First-principles data

DFT (PBEsol) run on IrCo7 [R-3m, rhombohedral], (11-20) surface plane, 3.8 Å film finished: surface energy = 2.86 J/m^2
hybrid DFT (HSE06) run on Li2O (dilithium oxide) [Fm-3m, cubic], nickel substituting for lithium (Ni_{Li}), 1 in 32 (remark: doubtful) finished: calculated maximum gap around the Fermi energy = 2.248 eV; vs observed: undoped Li2O (Fm-3m): band gap = 8.0 eV
MACE-MPA-0 (machine-learned potential) run on Ta4SeS [Imma] (remark: doubtful: it includes the strain energy of another functional's geometry) finished: ΔH_mix relative to Ta2Se (P4/nmm) and Ta2S (P4/nmm) = 5.171 meV per atom
DFT (PBEsol) run on Zr2HfNbSi4Bi4 [I4mm, tetragonal] finished: calculated bandgap energy = 0.00 eV
HSE06+D3 run on ZrPt2S2Se4 [Cm, monoclinic], two-dimensional (2D) nanosheet, 4 layers finished: average distance from each atom to its closest neighbor = 2.468 angstrom, geometric thickness (center to center of the outermost atoms) = 21.03 angstrom, average spacing between adjacent layers = 5.941 angstrom
DFT (LDA) run on Ag4Al5 [I4/mmm], (100) surface, 8.6 Å film (remark: doubtful: it includes the strain energy of another functional's geometry) finished: surface energy = 1.07 J/m^2
PET-MAD-S 1.6 (machine-learned potential) run on ZrPd6Bi [P4/mmm], neutral Zr-on-Pd antisite (next to 8 Pd and 4 Zr), 32-atom cell, from the pure elements finished: E_form = 0.84 eV
r2SCAN+D3(BJ)-ATM run on In5AlAs2Sb4 [Pm, monoclinic], neutral antimony antisite on the indium site (Sb_{In}) (site 3 of 5), 24-atom cell, from the pure elements (remark: doubtful) finished: E_form = 1.82 eV
vdW-DF3-opt2 run on Ta2CN [P-6m2, hexagonal] finished: density of states N(E) averaged over approximately EF ± 0.4 eV = 0.502 states/eV per atom
AM05 run on YLuCl3F3 [Fmm2, orthorhombic] (remark: doubtful: it includes the strain energy of another functional's geometry) finished: ΔH_mix relative to YLuF6 (Fm-3m) and YLuCl6 (Fm-3m) = 8.689 meV per atom
DFT (PBEsol) run on BaOsCoO6 [P312], (11-20) surface, 7.6 Å film (remark: doubtful) finished: electron affinity χ = 5.27 eV
hybrid DFT (HSE06) run on LaNiGa3 [I4mm, tetragonal], yttrium substituting for lanthanum (Y_{La}), 1 in 5 finished: density of states N(E) averaged over approximately EF ± 0.4 eV = 0.362 states/eV per atom